Computed values

According to HISS, Sn4CuAg2Ni (C2/m, monoclinic) has a calculated band gap E_g of 0.00 eV.
According to optB88-vdW, Ni2In-type MnFeGe (P63/mmc) has a density of states N(E) averaged over approximately E_F ± 0.2 eV of 1.212 states/eV per atom, a spin polarization around the Fermi energy of -27.08 % and a largest atomic spin magnetic moment of 2.639 μ_B.
According to HSE06, BePb2STe2 (I4/mmm, tetragonal) has a calculated band gap E_g of 1.54 eV.
According to PBEsol+D3(BJ), SnHgCu2S4 (I-42m, tetragonal) ([100] axis strained uniaxially by -4.5%) has a calculated band gap E_g of 0.00 eV. Measurements on unstrained SnHgCu2S4 (I-42m) find a band gap of 0.83 eV (powder, UV/Vis/NIR diffuse reflectance).
At the r2SCAN level, GaInBi2C2O2 (P3m1, trigonal) shows a directional harmonic mean hole mass ⟨1/m_h*⟩⁻¹ of 0.355 m₀.
According to optB88-vdW, In3GaN2Sb2 (Pm, monoclinic) has a density of states N(E) averaged over approximately E_F ± 0.2 eV of 0.278 states/eV per atom.
At the HSE06 level, TiMgS3 (C2/c, monoclinic) shows a calculated band gap E_g of 2.35 eV.
According to PBEsol, AgY2Ge6 (Amm2, orthorhombic) (constrained to the Y2CuGe6 lattice) (remark: doubtful: the k-mesh, or the interpolation on it, may be too coarse) has a density of states N(E) averaged over approximately E_F ± 0.2 eV of 0.247 states/eV per atom.